Sn3Ge2SiN8 (C2/m), +2% uniaxial strain along [001]
functional: DFT (PBEsol)
remark: doubtful
direction-averaged hole mass m_h (harmonic mean): 0.933 m_e

CaCdCl4, freestanding sheet
functional: DFT (PBEsol)
average nearest-neighbor distance ⟨d_NN⟩: 2.652 Å
distance between the outermost atomic planes: 2.881 Å
a: 3.937 Å
b: 6.777 Å
average of the 6 shortest interatomic distances from the Ca site: 2.719 Å

NiAuSn6Bi2 (C2), -1.5% biaxial strain in the (010) plane
functional: DFT (PBEsol)
volume: 24.2 Å³ per atom

cubic BaTiO3, +0.8% biaxial strain in the (001) plane
functional: DFT-LDA
strain energy per atom: 1.683 meV/atom
average in-plane normal stress (+ tensile, − compressive): 2.975 GPa

Ba3ZrPb2O9 (P4/mmm)
functional: DFT (PBEsol)
volume: 15.3 Å³ per atom

willemite-II Si3N4
functional: PBE0@PBE
calculated band gap E_g: 6.24 eV
lab value: Si3N4 (amorphous): band gap 5.0 eV (approximate value)

NbP (I41md), +1.5% biaxial strain in the (100) plane
functional: DFT (PBEsol)
remark: without LO-TO splitting
highest-frequency Γ mode without LO–TO splitting: 384 cm^-1
lab value: unstrained NbP (non-centrosymmetric body-centred tetragonal (NbAs type), I41md): highest zone-centre phonon 389.2 cm⁻¹ (single crystal, 300 K, polarized micro-Raman)

Sb2SeTe2, freestanding sheet
functional: DFT (PBEsol)
remark: doubtful
ionization potential: 5.45 eV

zinc-blende InP (F-43m)
functional: DFT (PBE)
bulk elastic modulus: 59 GPa
lab value: bulk modulus 71.1 GPa (zincblende, single crystal, 300 K, from measured elastic constants, ultrasonic wave velocities)

BaTiSi3O9 (P-6c2), +1% biaxial strain in the (10-10) plane, other dimensions held
functional: r2SCAN meta-GGA
calculated smallest direct gap: 3.630 eV

Mg3FeSi2O8 (Pmc21), +2.25% uniaxial strain along [010], other dimensions held
functional: r2SCAN meta-GGA
remark: doubtful
strain energy per atom: 4.701 meV/atom

Hf2TiO6 (P-3m1)
functional: DFT (PBE)
calculated band gap E_g: 1.96 eV

SnGeSb4Te8, freestanding sheet, +2% uniaxial strain along a shortest lattice vector
functional: DFT (PBEsol)
electron effective mass m*: 0.10 m_e

A-type Sc2O3
functional: PET-OMat-S (machine-learned potential)
volume: 11.3 Å³ per atom
lab value: Sc2O3 (Ia-3): volume 11.92 Å³/atom (diffraction)

SnAsSe3, freestanding sheet, +4.8% uniaxial strain in its plane, at right angles to a shortest lattice vector, other dimensions held
functional: DFT-LDA
calculated smallest direct gap: 0.757 eV

Sn2Si3 (Imm2), +1% biaxial strain in the (100) plane
functional: r2SCAN meta-GGA
DOS within ~0.2 eV of E_F: 0.034 states/eV per atom